{"formula": "AlSe", "case": "sheet, +0.75% uniaxial strain along a shortest lattice vector", "xc": "r2SCAN", "lattice constant a [Å]": 3.792, "lattice constant b [Å]": 9.973, "mean distance to the nearest neighbour [Å]": 2.457, "height between the outermost atoms [Å]": 3.167, "shortest distance from Se to its first shell of neighbours [Å]": 2.457, "longest distance from Se to its first shell of neighbours [Å]": 2.477}
{"formula": "ordered CdS0.5Te0.5", "sg": "#156", "xc": "PBEsol", "lattice constant a [Å]": 4.360, "lattice constant c [Å]": 14.27, "density [g/cm³]": 5.436, "mean distance to the nearest neighbour [Å]": 2.624, "shortest distance from Cd to its first shell of neighbours [Å]": 2.517, "longest distance from Cd to its first shell of neighbours [Å]": 2.825}
{"formula": "CoAl3", "sg": "P4/mmm", "xc": "PBEsol", "lowest optical phonon at the zone centre (negative if imaginary) [cm⁻¹]": 99.33}
{"formula": "SiO2", "sg": "#181", "xc": "non-SCC DFTB (tight binding)", "volume [Å³ per atom]": 13.0, "measured": "volume = 13.23 Å³/atom (diffraction)"}
{"formula": "ordered Mg0.25Zn0.75O", "sg": "#8", "case": "(001) in-plane biaxial strain of +1.5%", "xc": "CHGNet 0.3.0+D3(BJ) (machine-learned potential)", "volume [Å³ per atom]": 12.2}
{"formula": "SnGeSSe3", "sg": "Pm", "case": "+1.6% biaxial strain in the (001) plane", "xc": "PBE+D3(BJ)", "longest distance from Ge to its first shell of neighbours [Å]": 2.636, "strain normal to the (001) plane [%]": -2.326}
{"formula": "Sc3AlO6", "sg": "#148", "xc": "LDA", "lowest optical phonon at the zone centre (negative if imaginary) [cm⁻¹]": 162.1}
{"formula": "cubic Na3SbSe4", "sg": "#217", "case": "+2.4% biaxial (001) strain at constant perpendicular cell length", "xc": "PBE", "remark": "without LO-TO splitting", "highest zone-center phonon [cm⁻¹]": 240}
{"formula": "V3Se4", "sg": "#12", "case": "FM spin arrangement", "xc": "PBEsol", "formation energy [eV per atom]": -0.78}
{"formula": "LiBiPCl", "sg": "#31", "xc": "PBEsol", "remark": "without LO-TO splitting", "highest zone-center phonon [cm⁻¹]": 307}
{"formula": "IrNiSi4", "sg": "#12", "xc": "PBE", "density [g/cm³]": 6.949, "mean distance to the nearest neighbour [Å]": 2.374, "lattice constant a [Å]": 13.05, "lattice constant b [Å]": 3.936, "lattice constant c [Å]": 6.856, "β of the conventional cell [°]": 99.69}
{"formula": "K2Te3", "sg": "#62", "case": "[010]–[001] shear strain: +3.6%", "xc": "BLYP", "hole mass (harmonic mean over directions) [m_e]": 1.198}
{"formula": "Sn3S4Se2", "sg": "#164", "xc": "PBE+D3(BJ)", "lattice constant a [Å]": 3.721, "lattice constant c [Å]": 17.58, "density [g/cm³]": 5.060, "mean distance to the nearest neighbour [Å]": 2.619, "shortest distance from S to its first shell of neighbours [Å]": 2.597, "longest distance from S to its first shell of neighbours [Å]": 2.599}
{"formula": "YNbO4", "sg": "Cmmm", "case": "at 6 GPa", "xc": "HSE06@PBE", "calculated band gap [eV]": 4.35, "measured": "YNbO4 (monoclinic fergusonite, C2/c) at ambient pressure: band gap = 4.56 eV (powder, 300 K, diffuse reflectance)"}
{"formula": "YbZnS2", "sg": "#166", "xc": "MACE-MPA-0 (machine-learned potential)", "volume [Å³ per atom]": 19.4}
{"formula": "Cs3TaNb2O9", "sg": "#99", "xc": "MACE-MPA-0+D3(BJ) (machine-learned potential)", "shear modulus (Hill average) [GPa]": 18.41, "Young's modulus (Hill average) [GPa]": 50.31, "Poisson's ratio (Hill average)": 0.367}
{"formula": "ThCr2Si2-type BaFe2As2", "case": "(001) in-plane biaxial strain of -1.5%", "xc": "r2SCAN+rVV10", "remark": "doubtful", "density of states within about 0.2 eV of the Fermi level [states/eV per atom]": 0.662}
{"formula": "Al", "sg": "I41/amd", "xc": "PBE", "density [g/cm³]": 2.343, "mean distance to the nearest neighbour [Å]": 2.728, "lattice constant a [Å]": 5.281, "lattice constant c [Å]": 2.742, "mean distance from the Al site to its 6 nearest neighbours [Å]": 2.733, "measured": "Al (phase not stated): density = 2.7 g/cm³ (293 K, cubic)"}
{"formula": "ordered Ta0.25Nb0.75Sb", "sg": "#25", "xc": "r2SCAN", "volume [Å³ per atom]": 21.2}
{"formula": "Al4Te2SeS", "sg": "#156", "case": "(0001) in-plane biaxial strain of +0.8%", "xc": "PBE0@PBE", "calculated smallest direct gap [eV]": 2.406}
{"formula": "B2 TiRu", "sg": "Pm-3m", "case": "at 4.5 GPa", "xc": "r2SCAN", "density of states within about 0.2 eV of the Fermi level [states/eV per atom]": 0.227, "mean Fermi velocity [10⁵ m/s]": 7.596}
{"formula": "HoNdMn7Co10", "sg": "#160", "xc": "PBE", "lattice constant a [Å]": 8.406, "lattice constant c [Å]": 12.08}
{"formula": "ordered CuS0.5Se0.5", "sg": "#99", "case": "in the Fe2SSe lattice", "xc": "rev-vdW-DF2", "density of states within about 0.2 eV of the Fermi level [states/eV per atom]": 0.699, "mean Fermi velocity [10⁵ m/s]": 4.199}
{"formula": "Ti", "sg": "#191", "xc": "PBEsol", "density of states within about 0.2 eV of the Fermi level [states/eV per atom]": 0.962, "mean Fermi velocity [10⁵ m/s]": 2.294, "shear modulus (Hill average) [GPa]": 63.51, "Young's modulus (Hill average) [GPa]": 161.9, "energy relative to the hcp structure [meV/atom]": -13.55, "Poisson's ratio (Hill average)": 0.275, "measured": "shear modulus = 60 GPa (polycrystal, resonant ultrasound), Young's modulus = 152 GPa (polycrystal, resonant ultrasound); Ti (α hcp, P63/mmc): Poisson's ratio = 0.32"}
{"formula": "Sr2N", "sg": "#166", "case": "in the Ba2N lattice", "xc": "LDA", "density of states within about 0.2 eV of the Fermi level [states/eV per atom]": 0.332, "mean Fermi velocity [10⁵ m/s]": 4.858}
{"formula": "ScTlS2", "sg": "#194", "xc": "LAK", "hole mass (harmonic mean over directions) [m_e]": 0.417}
{"formula": "MgYAuPb", "sg": "#216", "case": "(001) in-plane biaxial strain of +1%", "xc": "AM05", "remark": "doubtful", "energy relative to the unstrained cell [meV/atom]": 0.034}
{"formula": "Ba3Ti2SnO9", "sg": "#65", "case": "[010]–[100] shear strain: +3.38%", "xc": "PBE", "remark": "doubtful", "hole mass (harmonic mean over directions) [m_e]": 1.259}
{"formula": "Li2NbBiO6", "sg": "#148", "case": "-0.75% axial strain in the [0001] direction", "xc": "PBEsol", "volume [Å³ per atom]": 11.2}
{"formula": "NbAl5", "sg": "#167", "xc": "PET-OMat-S (machine-learned potential)", "formation energy [eV per atom]": -0.23}
{"formula": "In2O3", "sg": "#152", "case": "(11-20) in-plane biaxial strain of -1%", "xc": "PBEsol", "volume [Å³ per atom]": 12.1, "measured": "unstrained In2O3 (R-3c): volume = 12.61 Å³/atom (diffraction)"}
{"formula": "BaAl2HfO6", "sg": "#123", "case": "in the PbAl2HfO6 lattice", "xc": "HSE06@PBE", "calculated band gap [eV]": 3.93}